Calculated properties

r²SCAN predicts that tetragonal Au₂InSb in P4/mmm has a V/N of 23 Å³ per atom.
HSE06 gives tetragonal TiNbPd₈ in P4/m (at 4 GPa) a V/N of 15 Å³ per atom.
PET-OMat-S (machine-learned potential) gives tetragonal Pu₃Al in P4mm a V/N of 21 Å³ per atom.
PET-OMAD-S (machine-learned potential) predicts that BiO2 in I41/amd has a V/N of 17 Å³ per atom. When BiO2 (P21/m) is measured, the volume is 23.80 Å³/atom (298 K, diffraction).
r²SCAN predicts that tetragonal Ag₂Al in I4/mmm has a V/N of 16 Å³ per atom.
r2SCAN+D3(BJ) gives orthorhombic LiCaCl₃ in Cmc2₁ a V/N of 22 Å³ per atom.
r²SCAN predicts that AlGa4NP4 in R3m (-1.5% biaxial strain in the (0001) plane) has a V/N of 18 Å³ per atom.
r²SCAN gives rhombohedral MgZn₆Te₇ in R3m a V/N of 29 Å³ per atom.
GGA-PBEsol predicts that In3GaPAs3 in P3m1 (-0.75% biaxial strain in the (0001) plane) has a V/N of 26 Å³ per atom.
GGA-PBEsol predicts that MnH2 in I4/mmm (at 5 GPa) (remark: not the ground state) has a V/N of 5 Å³ per atom.
r²SCAN predicts that orthorhombic TaNi₃AlGa in Pmma has a V/N of 13 Å³ per atom.
SevenNet-l3i5+D3(BJ) (machine-learned potential) predicts that cubic Cd₄Ga₆O₁₂S in I4̄3m has a V/N of 16 Å³ per atom.
GFN1-xTB (tight binding) predicts that orthorhombic ordered PbS₀.₂₅Se₀.₅Te₀.₂₅ in Fmmm has a V/N of 26 Å³ per atom.
GGA-PBEsol gives monoclinic Ag₉Cu₃Sn₄ in Pm a V/N of 17 Å³ per atom.
r²SCAN predicts that Ga4SiC4 in P63mc (-0.75% biaxial strain in the (0001) plane) has a V/N of 12 Å³ per atom.
MACE-MPA-0 (machine-learned potential) predicts that cubic Pd₇Sn in Fm3̄m has a V/N of 16 Å³ per atom.
PET-OMat-S (machine-learned potential) gives orthorhombic SrInCuS₂Se in Cmcm a V/N of 23 Å³ per atom.
LDA predicts that rhombohedral ordered Hg₀.₅Mg₀.₅Se₀.₅Te₀.₅ in R3m has a V/N of 30 Å³ per atom.
PET-MAD-S 1.6 (machine-learned potential) predicts that trigonal MgCd₃Zn₂S₆ in P3m1 (-2% biaxial strain in the (11-20) plane) has a V/N of 23 Å³ per atom.
GGA-PBEsol predicts that orthorhombic NaCuS in Cmcm has a V/N of 18 Å³ per atom.
HSE06 predicts that β-FeSi₂ (at 2 GPa) has a V/N of 12 Å³ per atom. As measured, FeSi2 (Cmce) at ambient pressure has a volume of 12.54 Å³/atom (diffraction).
PET-OMat-S (machine-learned potential) gives tetragonal Sc₂VPO₈ in I4̄m2 (at 3 GPa) a V/N of 11 Å³ per atom.
GGA-PBEsol gives orthorhombic Bi₃NbO₇ in C222₁ (+0.8% biaxial strain in the (010) plane) a V/N of 15 Å³ per atom.
TM gives trigonal CaYPd₂As₂ in P3̄m1 a V/N of 20 Å³ per atom.
MACE-MPA-0 (machine-learned potential) predicts that orthorhombic Sc₂SiO₅ in Pnma has a V/N of 13 Å³ per atom.
SevenNet-0 (machine-learned potential) predicts that orthorhombic SrZn₂O₃ in Immm has a V/N of 13 Å³ per atom.
GGA-PBEsol predicts that tetragonal FeIr₆Cu in P4/mmm has a V/N of 13 Å³ per atom.
PET-OMat-S (machine-learned potential) gives monoclinic Co₄Fe₅Ni in P2/m a V/N of 11 Å³ per atom.
r²SCAN gives B1 ScP a V/N of 19 Å³ per atom. Experimentally, ScP (Fm-3m) has a volume of 18.74 Å³/atom (diffraction).
PBEsol+D3(BJ) predicts that tetragonal CO₂ in P4₂/mnm (at 1 GPa) has a V/N of 13 Å³ per atom. Measurements on CO2 (Pa-3) at ambient pressure find a volume of 14.82 Å³/atom (150 K, diffraction).
SCAN+rVV10 predicts that cubic Zn₇Ni in Fm3̄m has a V/N of 13 Å³ per atom.
GGA-PBEsol predicts that trigonal Ca₃Mg₂Au₂P₄ in P3̄m1 has a V/N of 21 Å³ per atom.